Rh13Ni3 [Amm2]
functional: PBEsol+DMFT at 600 K with a fixed double counting, paramagnetic
energy gap from paramagnetic DMFT: 0.0 eV
mass enhancement m*/m from DFT+DMFT: 1.40
Sommerfeld coefficient γ per formula unit from DMFT: 82.6 mJ/(mol K²)
largest DMFT instantaneous local moment m_inst along the spin quantisation axis: 1.33 μB
largest long-lived local moment along one axis in paramagnetic DMFT: 0.20 μB

Co2As [Amm2]
functional: r2SCAN+DMFT at 600 K with a fixed double counting, paramagnetic
energy gap from paramagnetic DMFT: 0.0 eV
largest DMFT instantaneous local moment m_inst along the spin quantisation axis: 1.51 μB
largest long-lived local moment along one axis in paramagnetic DMFT: 0.64 μB

V2TiC2 [R-3m], double counting: fixed, bands: r2scan, kelvin: 600
functional: r2SCAN+DMFT at 600 K with a fixed double counting, paramagnetic
energy gap from paramagnetic DMFT: 0.0 eV
mass enhancement m*/m from DFT+DMFT: 1.16
Sommerfeld coefficient γ per formula unit from DMFT: 4.1 mJ/(mol K²)
largest long-lived local moment along one axis in paramagnetic DMFT: 0.10 μB
largest DMFT instantaneous local moment m_inst along the spin quantisation axis: 1.71 μB

Heusler GaMnCo2
functional: r2SCAN+DMFT at 600 K with a fixed double counting, paramagnetic
energy gap from paramagnetic DMFT: 0.0 eV
largest DMFT instantaneous local moment m_inst along the spin quantisation axis: 3.48 μB
largest long-lived local moment along one axis in paramagnetic DMFT: 3.26 μB
measured: band gap 0 eV (L2_1 full Heusler, metallic, no gap)

β1-ZnNi
functional: r2SCAN+DMFT at 600 K with a fixed double counting, paramagnetic
energy gap from paramagnetic DMFT: 0.0 eV
mass enhancement m*/m from DFT+DMFT: 1.20
Sommerfeld coefficient γ per formula unit from DMFT: 1.4 mJ/(mol K²)
largest long-lived local moment along one axis in paramagnetic DMFT: 0.00 μB

TaVNi [Amm2]
functional: PBEsol+DMFT at 600 K with a fixed double counting, paramagnetic
energy gap from paramagnetic DMFT: 0.0 eV
mass enhancement m*/m from DFT+DMFT: 1.19
Sommerfeld coefficient γ per formula unit from DMFT: 7.5 mJ/(mol K²)
largest DMFT instantaneous local moment m_inst along the spin quantisation axis: 1.90 μB
largest long-lived local moment along one axis in paramagnetic DMFT: 0.29 μB

Pt5Fe [Cmmm], double counting: fixed, bands: r2scan, kelvin: 600
functional: r2SCAN+DMFT at 600 K with a fixed double counting, paramagnetic
energy gap from paramagnetic DMFT: 0.0 eV
long-time local moment from DMFT: 2.85 μB
instantaneous local moment (DFT+DMFT): 3.007 μB

ScFeGe [P-62m]
functional: r2SCAN+DMFT at 600 K with a fixed double counting, paramagnetic
energy gap from paramagnetic DMFT: 0.0 eV
largest DMFT instantaneous local moment m_inst along the spin quantisation axis: 2.11 μB
long-time local moment from DMFT: 1.27 μB